Simulation summary

r2SCAN gives AgO (P42/mmc) a volume of 14.5 Å³/atom. Measurements on AgO (C2/c) find a volume of 13.33 Å³/atom (diffraction). r2SCAN predicts that trigonal KLiMg₂Bi₂ (P3̄m1, no. 164) has a volume of 29.5 Å³/atom. r²SCAN+rVV10 gives K2FeScO4 (I-4) a volume of 16.4 Å³/atom. PBE predicts that BaAsCl (Pnma) has a volume of 29.9 Å³/atom. HSE06 predicts that B₂O₃-I has a volume of 9.5 Å³/atom. Experimentally, it has a volume of 9.05 Å³/atom (diffraction). rev-vdW-DF2 predicts that trigonal RhTeI (P3m1, no. 156) has a volume of 27.3 Å³/atom. r2SCAN gives rhombohedral CsMg(N₃)₃ (R3̄, no. 148) a volume of 18.7 Å³/atom. r2SCAN gives orthorhombic MnCoSb (Pnma, no. 62) a volume of 16.5 Å³/atom. r²SCAN+rVV10 predicts that chalcopyrite BeSiN₂ (I4̄2d, no. 122) has a volume of 8.3 Å³/atom. Experimentally, BeSiN2 (Pna21) has a volume of 8.36 Å³/atom (diffraction). r2SCAN predicts that trigonal Sc₂Ti₂B₅C (P3m1, no. 156) has a volume of 10.3 Å³/atom. r2SCAN gives tetragonal Lu₁₂Ni₂In₃ (I4/mmm, no. 139) a volume of 25.2 Å³/atom. r2SCAN gives monoclinic K₄P₂O₇ (Cm, no. 8) a volume of 17.0 Å³/atom.